At the r2SCAN+rVV10 level, lead oxalate [#15] shows a calculated band gap of 3.20 eV.
According to r2SCAN+rVV10, InAlBi₂ [#122] (remark: 72% if the elements aren't told apart) has a share of the equilibrium shape on its main form of face of 48 %.
According to r2SCAN, Sr₂SnSe₄ [#40] has an electronic permittivity by r2SCAN of 5.66.
At the r2SCAN level, the (10-12) surface of Mn2V3O8 [P63mc] shows a surface energy of 0.92 J/m2.
According to r2SCAN, Ti₃WMo₂B₄(131) surface [#38] has a surface energy of 3.16 J/m2.
According to r2SCAN+U+rVV10, Ni₅(TeO₃)₄Cl₂ [#15] has a volume of 14.6 Å³/atom. Experiment gives it a volume of 14.85 Å³/atom (diffraction).
According to r2SCAN+rVV10, Zr₂NiAl₃(11-20) surface [#166] has a surface energy of 2.17 J/m2.
According to HSE06, Sc₂V₃O₈ [#12] has a calculated band gap of 2.10 eV.
According to r2SCAN+rVV10, VCuAl₂(110) surface [#123] has a surface energy of 2.24 J/m2.
At the r2SCAN+rVV10 level, P-gold(I) bromide shows a volume of 27.4 Å³/atom. Experiment gives it a volume of 28.02 Å³/atom (diffraction).
According to HSE06, Nd2Pt2O7 [Fd-3m] has an energy of formation of -1.97 eV/atom.
At the r2SCAN level, Sr₂GaSbO₆ [#87] shows a calculated band gap of 2.19 eV. When it is measured, the band gap is 3.52 eV (powder, 295 K, diffuse reflectance).
At the the study of a defect (r2SCAN+rVV10, along one configuration coordinate) level, Cu on Cd's site in Cd5Se4S [P3m1] shows a width of the defect's emission band at half its height, at 300 K of 0.19 eV and a defect's Huang-Rhys factor of 5.5.
At the an optimally tuned hybrid (PBE-based, with a spin-orbit correction) level, lutetium chloride [#194] shows a calculated excess of the least direct gap over the band gap, by the optimally tuned hybrid of 0.00 eV.
At the r2SCAN level, Ce₃SiI₃ [#214] shows a volume of 35.8 Å³/atom.
According to r2SCAN, BiMg₂O₄(11-1) surface [#12] has a surface energy of 0.40 J/m2.
According to r2SCAN, BaRu2Ga2B [P4/mmm] has a density of 7.47 g/cm³, an energy above competing phases of -37 meV/atom, a cohesive energy of 4.89 eV/atom and a states at Fermi level of 0.46 per eV per atom.
At the r2SCAN+rVV10 level, Cr₂Rh₂N [#166] shows a bulk modulus of 221 GPa.
According to r2SCAN, K₂TiSi₃O₉ [#146] has a net moment of 0.00 μB/atom.
At the HSE06 level, La₂Mn₆Rh₇RuO₂₄ [#148] shows a density of 7.17 g/cm³ and an energy above competing phases of 5 meV/atom.
According to r2SCAN, ScTa₂C₃(10-1) surface [#12] has a work function of 3.61 eV.
At the r2SCAN level, Zr₃Nb₂Ga₃(11-22) surface [#193] shows a surface energy of 2.08 J/m2.
According to r2SCAN, KMgAsO₄(10-1) surface [#4] has a surface energy of 0.59 J/m2.
At the the study of a defect (r2SCAN+rVV10, against HSE06's band edges) level, a chlorine-on-sulfur substitution (ClS) in SiSeS [#14] shows a defect's formation energy in mid-gap, under the growth that favours it of 1.50 eV.